{"formula": "zinc-blende AlP", "xc": "HSE06", "calculated E_gap [eV]": 2.41, "measured": "band gap 2.45 eV (300 K, indirect absorption edge)"}